First-principles data

H2PbRu2As2O10 (C2/m) by LAK (remark: not the ground state) => largest on-site spin moment 0.850 μ_B
orthorhombic tantala (#59) by DFT (PBEsol) => elastic Debye temperature θ_D 389.9 K
tetragonal ordered BaZr0.5Ti0.5O3 (#123), -1% biaxial strain parallel to (110) by DFT (r2SCAN) => cell parameter a 5.774 angstrom, c lattice constant 4.085 angstrom, crystal density 6.215 g/cc, average nearest-neighbor distance 2.175 angstrom, min. Ti–1NN distance 1.958 angstrom, longest Ti–X distance (X = first-shell neighbor) 2.043 angstrom
rhombohedral BFO (#161), pressurized to 10 GPa by DFT (PBEsol) => lowest zone-center optical phonon frequency (negative if imaginary) 106.5 cm^-1
PbFe2SnO6 (R3) by DFT (PBEsol) => atomic volume 11.8 Å3/atom
trigonal Ag2CuAl (#156), uniaxial strain ∥ [11-20]: +1.6% by PBE+D3 => calculated band gap E_g 0.00 eV
Ga3Al3As5Sb (P3m1) by HSE06+D3(BJ) => calculated band gap E_g 0.50 eV
hexagonal Rb5AgSe3 (#189) by DFT (PBE) => elastic stiffness constant C11 22.34 GPa, elastic stiffness constant C12 18.23 GPa, elastic stiffness constant C13 0.53 GPa, elastic stiffness constant C33 20.22 GPa, elastic stiffness constant C44 -3.00 GPa
hexagonal zirconium trichloride (#193), uniaxial strain ∥ [1-100]: +0.75% by DFT (LDA) => atomic volume 24.0 Å3/atom; vs experimental value: unstrained ZrCl3 (C2/m): volume = 40.84 Å³/atom (diffraction)
monoclinic GeSi2 (#8), uniaxial strain ∥ [100]: +2% by DFT (PBEsol) => E(ε) − E(0) 3.614 meV per atom, uniaxial stress (tension positive) 2.772 GPa
hcp gold, (11-20) plane strained biaxially by +1.6%, remaining dimensions unchanged by DFT (PBE) => lowest zone-center optical phonon frequency (negative if imaginary) 30.21 cm^-1
aluminum antimonide, uniaxial strain ∥ [110]: +1.6% by r²SCAN+rVV10 => atomic volume 29.5 Å3/atom; vs experimental value: unstrained AlSb (F-43m): volume = 28.86 Å³/atom (diffraction)